We ran r²SCAN on InPdTi<sub>6</sub> [Pm-3, no. 200] and found that its lattice parameter a is 5.134 Å.
When Cu substituting for Co (next to 4 B, 2 Co and 9 Fe) in Fe3Co4NiB4 [Amm2] (1 in 12) is calculated with r²SCAN, the lattice parameter a is 7.059 Å, the lattice parameter b is 4.163 Å, the c-axis lattice parameter is 7.216 Å, the average nearest-neighbor distance at the 15-coordinate dopant site is 2.494 Å and the atomic volume change ΔΩ/Ω<sub>0</sub> is 0.302 %.
When Na on the Sn site (NaSn) in 1T-SnSe<sub>2</sub> (substituted fraction x = 1/9) is calculated with r²SCAN+D3(BJ), the lattice parameter a is 3.897 Å, the c-axis lattice parameter is 5.830 Å, the average nearest-neighbor distance at the 6-coordinate dopant site is 2.900 Å and the atomic volume change ΔΩ/Ω<sub>0</sub> is -3.040 %.
When PtSnS<sub>3</sub>Se [Cm, no. 8] is calculated with r²SCAN+D3(BJ), the lattice parameter a is 13.20 Å, the lattice parameter b is 3.648 Å, the c-axis lattice parameter is 12.53 Å, the theoretical density is 6.176 g cm⁻³, the average nearest-neighbor distance ⟨d<sub>NN</sub>⟩ is 2.456 Å and the lattice parameter β (conventional cell) is 119.4 deg.
We ran HSE06 on Cs2TeCl4Br2 [I4/mmm] and found that its lattice parameter a is 7.775 Å and its c-axis lattice parameter is 10.79 Å.
When Pb on the Pd site (PbPd) in δ-Al<sub>3</sub>Pd<sub>2</sub> (doped with 3.57% lead) is calculated with r²SCAN, the lattice parameter a is 4.235 Å, the c-axis lattice parameter is 5.190 Å, the average nearest-neighbor distance at the 11-coordinate dopant site is 2.896 Å and the atomic volume change ΔΩ/Ω<sub>0</sub> is 1.420 %.
When Pt substituting for Ti in TiS [P63/mmc] (1 in 18) is calculated with r²SCAN, the lattice parameter a is 3.309 Å, the c-axis lattice parameter is 6.354 Å, the average nearest-neighbor distance at the 6-coordinate dopant site is 2.609 Å and the atomic volume change ΔΩ/Ω<sub>0</sub> is 1.860 %.
When Pd<sub>4</sub>TaMg<sub>3</sub> [P4/mmm, no. 123] is calculated with r²SCAN, the lattice parameter a is 2.953 Å and the c-axis lattice parameter is 14.44 Å.
We ran r²SCAN on Sc<sub>2</sub>CaO<sub>4</sub> [Cmcm, no. 63] and found that its lattice parameter a is 3.111 Å, its lattice parameter b is 10.28 Å and its c-axis lattice parameter is 10.36 Å.
We ran r²SCAN on Li on the Ti site (LiTi) (12-fold site) in Ti<sub>5</sub>Se<sub>4</sub> [I4/m, no. 87] (doped with 10% lithium) and found that its lattice parameter a is 9.608 Å, its c-axis lattice parameter is 3.544 Å, its average nearest-neighbor distance at the 12-coordinate dopant site is 2.787 Å and its atomic volume change ΔΩ/Ω<sub>0</sub> is -0.127 %.
When Zn on the Al site (ZnAl) (next to 3 Ni) in Al<sub>6</sub>NiCo [P-6m2, no. 187] (doped with 4.17% zinc) is calculated with r²SCAN, the lattice parameter a is 4.130 Å, the c-axis lattice parameter is 7.501 Å, the average nearest-neighbor distance at the 3-coordinate dopant site is 2.423 Å and the atomic volume change ΔΩ/Ω<sub>0</sub> is -0.228 %.
We ran rVV10 on Ag on the vanadium site (Ag<sub>V</sub>) in 1T-VSe<sub>2</sub> (substituted fraction x = 1/9) (remark: doubtful) and found that its lattice parameter a is 3.473 Å, its c-axis lattice parameter is 5.995 Å, its average nearest-neighbor distance at the 6-coordinate dopant site is 2.646 Å and its atomic volume change ΔΩ/Ω<sub>0</sub> is 0.319 %.
We ran PBEsol on Ag<sub>2</sub>Te<sub>2</sub>Se [C2/m, no. 12] and found that its lattice parameter a is 7.182 Å, its lattice parameter b is 4.087 Å, its c-axis lattice parameter is 8.926 Å, its theoretical density is 7.244 g cm⁻³, its average nearest-neighbor distance ⟨d<sub>NN</sub>⟩ is 2.754 Å and its lattice parameter β (conventional cell) is 105.8 deg.
We ran r²SCAN+D3(BJ) on α-ZrNCl [Pmmn, no. 59] and found that its lattice parameter a is 3.536 Å, its lattice parameter b is 4.117 Å, its c-axis lattice parameter is 8.100 Å, its theoretical density is 3.963 g cm⁻³, its average nearest-neighbor distance ⟨d<sub>NN</sub>⟩ is 2.297 Å and its mean layer spacing is 8.100 Å.
We ran r²SCAN on Se on the Te site (SeTe) in Ag<sub>3</sub>SiTe<sub>4</sub> [I-42m, no. 121] (substituted fraction x = 1/16) and found that its lattice parameter a is 6.225 Å, its c-axis lattice parameter is 12.45 Å, its average nearest-neighbor distance at the 4-coordinate dopant site is 2.568 Å and its atomic volume change ΔΩ/Ω<sub>0</sub> is -1.196 %.
We ran r²SCAN on Mo<sub>3</sub>Ti<sub>4</sub> [C2/m, no. 12] and found that its lattice parameter a is 7.722 Å, its lattice parameter b is 4.436 Å, its c-axis lattice parameter is 7.052 Å, its theoretical density is 7.081 g cm⁻³, its average nearest-neighbor distance ⟨d<sub>NN</sub>⟩ is 2.709 Å and its avg. distance from Ti to its 8 NNs is 2.757 Å.
When I substituting for S in Ag2CdSiS2Se2 [Fmm2] (1 in 8) is calculated with r²SCAN, the lattice parameter a is 8.146 Å, the lattice parameter b is 8.313 Å, the c-axis lattice parameter is 11.73 Å, the average distance from the dopant site to its nearest neighbor is 2.675 Å and the atomic volume change ΔΩ/Ω<sub>0</sub> is 3.659 %.
When Ta on the Co site (TaCo) in Co<sub>3</sub>Si [P6<sub>3</sub>/mmc, no. 194] (substituted fraction x = 1/18) is calculated with r²SCAN, the lattice parameter a is 4.962 Å, the c-axis lattice parameter is 3.959 Å, the average nearest-neighbor distance at the 12-coordinate dopant site is 2.529 Å and the atomic volume change ΔΩ/Ω<sub>0</sub> is 3.866 %.
When CuFeSb [P4/nmm] is calculated with r²SCAN, the lattice parameter a is 3.873 Å, the c-axis lattice parameter is 6.379 Å, the theoretical density is 8.372 g cm⁻³, the average nearest-neighbor distance ⟨d<sub>NN</sub>⟩ is 2.641 Å and the separation of the closest pair of atoms is 2.623 Å. Experiment gives it a = 3.912, c = 6.262 Å (polycrystal, 300 K, structure refinement).
We ran r²SCAN on F substituting for O (site 3 of 8) in Mg7ZnO8 [Cm] (1 in 32) and found that its lattice parameter a is 21.18 Å, its lattice parameter b is 3.287 Å, its c-axis lattice parameter is 5.693 Å, its average nearest-neighbor distance at the 4-coordinate dopant site is 2.149 Å and its atomic volume change ΔΩ/Ω<sub>0</sub> is 1.156 %.
When Ru substituting for Fe in Co2FeAl [Fm-3m] (1 in 8) is calculated with r²SCAN, the lattice parameter a is 5.683 Å, the average nearest-neighbor distance at the 8-coordinate dopant site is 2.485 Å and the atomic volume change ΔΩ/Ω<sub>0</sub> is 1.296 %.
When W on the vanadium site (W<sub>V</sub>) in VFeO<sub>4</sub> [I-4m2, no. 119] (substituted fraction x = 1/4) is calculated with PBEsol, the lattice parameter a is 5.836 Å, the c-axis lattice parameter is 8.211 Å, the average nearest-neighbor distance at the 4-coordinate dopant site is 1.778 Å and the atomic volume change ΔΩ/Ω<sub>0</sub> is 3.084 %.
When N substituting for S (site 3 of 3) in Sc8Se3S4 [C2/m] (1 in 8) is calculated with r²SCAN, the lattice parameter a is 10.54 Å, the lattice parameter b is 10.49 Å, the c-axis lattice parameter is 7.416 Å, the average nearest-neighbor distance at the 6-coordinate dopant site is 2.319 Å and the atomic volume change ΔΩ/Ω<sub>0</sub> is -2.014 %.
When Fe2CoGe [F-43m] is calculated with PBEsol, the lattice parameter a is 5.629 Å. As measured, it has a = 5.78 Å (polycrystal, 295 K, X-ray diffraction).